Calculated properties

MACE-MPA-0 (machine-learned potential) run on Ge₂TiSnO₆ (space group R3m) finished: bulk modulus = 83 GPa
MACE-MPA-0+D3(BJ) (machine-learned potential) run on AgAlPt3O8 (space group R3m) finished: bulk modulus = 150 GPa
PET-OMAD-S (machine-learned potential) run on MoZrN2 (space group P-6m2) finished: bulk modulus = 277 GPa
RPBE+U run on TiSiO₄ (space group Cmmm) finished: bulk modulus = 220 GPa
MACE-MPA-0 (machine-learned potential) run on Mg4CdO5 (space group I4/m) finished: bulk modulus = 142 GPa
SevenNet-0 (machine-learned potential) run on SnCuSi2O6 (space group C2/c) finished: bulk modulus = 71 GPa
PET-OMat-S (machine-learned potential) run on TaSi₄C₅ (space group R3m) finished: bulk modulus = 201 GPa
PET-OMat-S (machine-learned potential) run on TiW₂CN₂ (space group P6̄m2) finished: bulk modulus = 332 GPa
PBE run on AlGa₂N₃ (space group P3̄m1) finished: bulk modulus = 224 GPa
MACE-MPA-0 (machine-learned potential) run on VMnFe₄ (space group P6̄m2) finished: bulk modulus = 122 GPa
PBEsol run on NbN (space group Fm3̄m) finished: bulk modulus = 335 GPa [experimental value: bulk modulus = 319 GPa (on a polycrystal)]
PET-OMAD-S+D3(BJ) (machine-learned potential) run on HfSSe (space group P3m1) finished: bulk modulus = 45 GPa